Au2In6Sn (space group P-3m1), +1.2% biaxial strain in the (0001) plane by DFT (r2SCAN) (remark: doubtful) → DOS near EF (about ±0.4 eV) 0.316 states/eV per atom, ΔE vs. the undeformed cell 2.544 meV atom⁻¹
gold cobalt gallium sulfide AuCo4GaS8 (space group F-43m), at 2 GPa by PET-OMat-S (machine-learned potential) → atomic volume 16.0 Å³ per atom
fluorite SiO2 by rev-vdW-DF2 → atomic volume 8.0 Å³ per atom [expt.: SiO2 (P3221): volume 12.55 Å³/atom (diffraction)]
Al6AsP2Sb3 (space group Cm) by DFT-PBE → me* 0.13 m_0
tin germanide SnGe (space group I-4m2), +2% uniaxial strain along [110] by DFT-PBEsol → theoretical VBM–CBM gap 0.00 eV
L10 AuCu (space group P4/mmm) by DFT-PBE → lattice parameter along the a axis 2.832 angstrom, c-axis lattice parameter 3.742 angstrom, mass density 14.42 g/cm3, nearest-neighbor distance averaged over all atoms 2.740 angstrom [expt.: a = 2.8, c = 3.67 Å (diffraction); AuCu (tetra-auricupride, P4/mmm): density 15.03 g/cm³]
calcium bismuth chloride Ca3BiCl3 (space group Pm-3m) by PET-OMat-S+D3(BJ) (machine-learned potential) → lowest Γ-point phonon frequency excluding acoustic modes (imaginary reported as negative) 35.83 cm⁻¹
IrPtGeSi (space group Pmn21) by DFT-PBE → DOS near EF (about ±0.2 eV) 0.140 states/eV per atom
NbTe2, sheet by DFT-PBE → DOS near EF (about ±0.2 eV) 1.054 states/eV per atom, average in-plane Young's modulus of the sheet 53.78 N/m
silver vanadium telluride AgVTe2 (space group R-3m) by DFT-PBEsol (remark: not the ground state) → mass density 7.497 g/cm3, nearest-neighbor distance averaged over all atoms 2.803 angstrom, lattice parameter along the a axis 3.848 angstrom, c-axis lattice parameter 21.46 angstrom, average distance from the V site to its 6 nearest neighbors 2.752 angstrom
magnetite (Fe3O4), at 2 GPa by DFT-PBEsol → atomic volume 10.0 Å³ per atom [expt.: Fe3O4 (Fd-3m) at ambient pressure: volume 10.56 Å³/atom (diffraction)]
TiHfCN (space group R3m), +2.25% shear strain between [1-100] and [0001] by DFT-PBEsol → nearest-neighbor distance averaged over all atoms 2.162 angstrom, shortest Ti nearest-neighbour distance 2.141 angstrom, longest Ti–neighbour distance in the first coordination sphere 2.209 angstrom
tetragonal ZrH2 by DFT-PBE → atomic volume 9.2 Å³ per atom [expt.: volume 9.25 Å³/atom (diffraction)]
chromium oxide Cr2O3 (space group R-3c), +3.6% shear strain between [11-20] and [1-100] by DFT (LDA) → highest spin magnetic moment among all atomic sites 2.175 μ_B, ΔE vs. the undeformed cell 2.173 meV atom⁻¹, shear stress τ 2.221 GPa [expt.: unstrained Cr2O3 (corundum, R-3c): ordered moment 2.8 μB (for Cr, neutron diffraction)]
sodium zinc oxide Na2Zn2O3 (space group P43212), +1% biaxial strain in the (100) plane by PET-OMat-S+D3(BJ) (machine-learned potential) → ΔE vs. the undeformed cell 0.780 meV atom⁻¹, average in-plane stress (tensile positive) 0.945 GPa
Al5In3P2As2Sb4 (space group Cm) by DFT-PBE → atomic volume 28.3 Å³ per atom
manganese zinc oxide MnZnO3 (space group R32), -3% biaxial strain in the (0001) plane by DFT (r2SCAN) → theoretical VBM–CBM gap 1.78 eV
W2MoO9 (space group P-3m1), +2% biaxial strain in the (0001) plane by PET-OMat-S (machine-learned potential) → ΔE vs. the undeformed cell 10.07 meV atom⁻¹, average in-plane stress (tensile positive) 5.507 GPa
Ca3NAs (space group Pm-3m), on the lattice of Ca3NP by HSE06@PBE → theoretical VBM–CBM gap 1.76 eV
CsCl-type CoHf by DFT-PBE → formation enthalpy -0.39 eV per atom [expt.: formation enthalpy -95 kJ/mol, or -0.4923 eV/atom (experimental value quoted from Guo and Kleppa)]
TiCo6Ge4Si2 (space group P-6m2) by PET-OMat-S (machine-learned potential) (remark: without LO-TO splitting) → highest optical phonon frequency at Γ 435 cm⁻¹
Pb4Sn3Se7 (space group R-3m), +1% biaxial strain in the (0001) plane by DFT (LDA) → atomic volume 27.0 Å³ per atom
tungsten molybdenum nitride W3Mo2N5 (space group P-6m2), +0.8% uniaxial strain along [11-20] by DFT-PBEsol → c-axis lattice parameter 14.29 angstrom, mass density 13.40 g/cm3, nearest-neighbor distance averaged over all atoms 2.162 angstrom, shortest N nearest-neighbour distance 2.146 angstrom, longest N–neighbour distance in the first coordination sphere 2.215 angstrom, avg. transverse strain εT -0.186 %
NbP (space group I41md), -0.5% biaxial strain in the (001) plane by DFT (r2SCAN) → ΔE vs. the undeformed cell 1.032 meV atom⁻¹, average in-plane stress (tensile positive) -1.997 GPa